First-principles data

With hybrid DFT (HSE06), we obtain for Cs₂CeCl₄F₂ (C2/m) a computed E_gap of 3.4 eV. With hybrid DFT (HSE06), we obtain for Lu₂WO₆ (C2/c) a computed E_gap of 3.7 eV. Calculations on KLi₂AlF₆ (R3̄) with hybrid DFT (HSE06) yield a computed E_gap of 9.3 eV. With rev-vdW-DF2, we obtain for WSeS (R3m) a computed E_gap of 0.8 eV. As measured, WSeS (P3m1) has an optical gap of 1.89 eV (film, 1 layer, 4 K, reflectance contrast and photoluminescence). Calculations on Na₄HgSb₂ (R3̄m) with HSE06 with spin-orbit coupling yield a computed E_gap of 1.1 eV. Calculations on demicheleite-(Cl) (BiSCl) with hybrid DFT (HSE06) yield a computed E_gap of 2.5 eV. Experiment gives BiSCl (Pnma) a band gap of 1.89 eV (SbSI type). Calculations on V₃O₅ (Cmcm) with DFT (r2SCAN) yield a computed E_gap of 0.0 eV. In the lab, V3O5 (monoclinic, low-temperature, P2/c) shows an optical gap of 0.62 eV (below the 430 K transition, optical data). Calculations on Hg3TeI2 (P1) with hybrid DFT (HSE06) yield a computed E_gap of 1.6 eV.